First-principles data

LDA gives Sc3InN4 in Cmmm (+2.4% (001) biaxial strain) an average electron effective mass of 0.25 mₑ.
r2SCAN predicts that WMo2 in P-3m1 has a lowest zone-center optical phonon frequency (negative if imaginary) of 182.9 cm^-1.
PBE gives rutile SnO2 in P42/mnm an enthalpy of formation of -1.6 eV atom⁻¹. In experiments on it, the formation enthalpy is -580.8 kJ/mol (cassiterite, 298 K).
PBEsol gives LiTaO3 (lithium tantalate) in R-3c (-1.5% strain applied along the [1-100] axis) a lowest zone-center optical phonon frequency (negative if imaginary) of -170.9 cm^-1.
TPSS predicts that Al3B3N4As2 in P3m1 (constrained to the Al3B3N4P2 lattice) has a D(E) averaged from about 0.4 eV below to about 0.4 eV above E_F of 0.126 states/eV per atom.
PET-OMAD-S (machine-learned potential) predicts that Nb5Al2C3 in R-3m (+1.5% biaxial strain in the (0001) plane) has a ΔE vs. the undeformed cell of 5.214 meV/atom and a mean in-plane stress σ_∥ (positive = tensile) of 3.946 GPa.
LDA predicts that Ga2Al2P3As in Pm (+3.6% biaxial strain in the (100) plane) has an average electron effective mass of 0.09 mₑ.
PBEsol predicts that AgGaSn in I4mm (constrained to the CuGaSn lattice) has a D(E) averaged from about 0.2 eV below to about 0.2 eV above E_F of 0.363 states/eV per atom and an avg. Fermi velocity v_F of 12.00 10⁵ m/s.
PBE predicts that LaCeNiO4 in I4mm (+3% (001) biaxial strain) has an a-axis lattice constant of 3.859 angstrom, a lattice constant c of 12.76 angstrom, a crystal density of 7.023 g/cm3, an average nearest-neighbor distance of 2.094 angstrom, a shortest O–X distance (X in the first shell) of 1.930 angstrom and a first-shell O bond distance (max.) of 2.291 angstrom.
Stillinger-Weber (force field) predicts that wurtzite cadmium selenide has an average volume per atom of 28 A^3/atom. In experiments on CdSe (P63mc), the volume is 28.05 Å³/atom (diffraction).
PBEsol gives half-Heusler HfCoBi a bulk elastic modulus of 139 GPa.
MACE-MPA-0 (machine-learned potential) predicts that CsCuO in Cmcm has an average volume per atom of 26 A^3/atom. As measured, it has a volume of 25.60 Å³/atom (diffraction).
PET-MAD-S 1.6 (machine-learned potential) predicts that Al3Ga3N4As2 in P3m1 has a bulk elastic modulus of 128 GPa.
rigid-ion Morse (force field) predicts that orthorhombic calcium titanate in Pnma (+2% (001) biaxial strain) has a ΔE vs. the undeformed cell of 9.545 meV/atom and a mean in-plane stress σ_∥ (positive = tensile) of 6.601 GPa.
PBE predicts that ZrTiO4 in Cmmm has a calculated energy gap of 2.1 eV. In experiments on ZrTiO4 (alloy, Pbcn), the band gap is 3.65 eV (diffuse reflectance at room temperature).
r2SCAN gives Y2HfGeO7 in Cm (pressurized to 2.5 GPa) an average electron effective mass of 0.61 mₑ.
vdW-DF-cx gives ZrSi (zirconium monosilicide) in Cmmm an enthalpy of formation of -0.6 eV atom⁻¹. In experiments on ZrSi (phase not stated), the formation enthalpy is -154.81 kJ/mol (298 K).
PBE+D3 predicts that Bi2Sb2Se3Te3 in R3m (+1% strain applied along the [1-100] axis) has a calculated energy gap of 0.2 eV.
PBEsol predicts that ZrV3Si8 in C222 (on the lattice of ZrTi3Si8) has a D(E) averaged from about 0.4 eV below to about 0.4 eV above E_F of 0.465 states/eV per atom.
rigid-ion Morse (force field) predicts that tetragonal barium titanate (+1% (100) biaxial strain) (remark: doubtful) has a ΔE vs. the undeformed cell of 1.616 meV/atom and a mean in-plane stress σ_∥ (positive = tensile) of 1.985 GPa.
PET-OMat-S (machine-learned potential) gives Co3NiCu3Ag in P-6m2 an average volume per atom of 12 A^3/atom.
r2SCAN predicts that thortveitite-type indium disilicate has an average volume per atom of 12 A^3/atom. When it is measured, the volume is 11.89 Å³/atom (300 K, diffraction).
revTPSS predicts that Cu2GaAlO4 in P-3m1 (+0.5% strain applied along the [11-20] axis) (remark: doubtful) has a hole eff. mass (directional harmonic avg.) of 3.774 mₑ.
PBEsol gives CsCu2Br3 in Cmcm a hole eff. mass (directional harmonic avg.) of 1.558 mₑ.
PBE gives NbWSi in P-62m an average volume per atom of 16 A^3/atom.
AM05 predicts that HfTiNb2C2N2 in P3m1 (+2% strain applied along the [11-20] axis) has a D(E) averaged from about 0.2 eV below to about 0.2 eV above E_F of 0.218 states/eV per atom, a ΔE vs. the undeformed cell of 6.095 meV/atom and an axial stress under uniaxial loading (tensile positive) of 9.150 GPa.
PET-OMat-S (machine-learned potential) gives Cs2NaLaCl6 (cesium sodium lanthanum chloride) in P4/mmm (pressurized to 8 GPa) an average volume per atom of 27 A^3/atom.
BLYP gives L10 NiPt in P4/mmm a C12 of 135.8 GPa, a C13 of 174.6 GPa, a C33 of 250.8 GPa, a C44 of 113.2 GPa, a maximum local spin moment of 0.766 Bohr magnetons and a Voigt-Reuss-Hill Poisson ratio ν_VRH of 0.329. As measured, Ni0.5Pt0.5 (alloy, Fm-3m) has an ordered moment of 0.28 μB (for Ni, magnetic diffuse neutron scattering).
TPSS predicts that Ta3SbO10 in Pm has a hole eff. mass (directional harmonic avg.) of 2.342 mₑ.
HSE06 gives LuBiAl2O6 in P4/mmm (constrained to the LaBiAl2O6 lattice) a calculated lowest direct bandgap of 3.912 eV.
PBE+D3 predicts that antifluorite lithium oxide (+3.6% (110) biaxial strain) has a lowest zone-center optical phonon frequency (negative if imaginary) of 368.0 cm^-1.
PBE+U gives LiMn5F12 in Cmmm a maximum local spin moment of 4.660 Bohr magnetons.